formula & space group & system & functional & remark & cell volume per atom [Å^3/atom] & measured \\
\hline
Y2OSeF2 & R-3m & - & PET-OMat-S (machine-learned potential) & - & 16 & - \\
trigonal CaPbSeO6 & #149 & - & SevenNet-0 (machine-learned potential) & - & 14 & - \\
Ir3Si & P4/mmm & - & MACE-MPA-0 (machine-learned potential) & - & 14 & - \\
monoclinic HfSnO4 & #15 & (100)-plane biaxial strain: +1.5% & DFT (r2SCAN) & - & 12 & - \\
trigonal HfSeTe & #156 & - & r2SCAN+D3(BJ)-ATM+SOC & - & 28 & - \\
orthorhombic BaCaBeSb2 & #36 & (100)-plane biaxial strain: -1.6% & PET-OMat-S (machine-learned potential) & - & 30 & - \\
orthorhombic YCu3Si2 & #65 & - & DFT (r2SCAN) & - & 15 & - \\
Ti4PAsBiSb & P2/m & - & hybrid DFT (HSE06) & - & 19 & - \\
rhombohedral ordered InAs0.75Sb0.25 & #160 & - & GFN1-xTB (tight binding) & - & 30 & - \\
hexagonal F (elemental fluorine) & #176 & P = 2 GPa & HSE06+D3 & doubtful: the pseudopotential, basis or grid may have caused an error & 14 & - \\
fluorite-type strontium dichloride & - & - & PET-OMat-S+D3(BJ) (machine-learned potential) & - & 28 & volume 28.23 Å³/atom (diffraction) \\
AlB2-type ScZn2 & - & - & MACE-MPA-0 (machine-learned potential) & - & 18 & - \\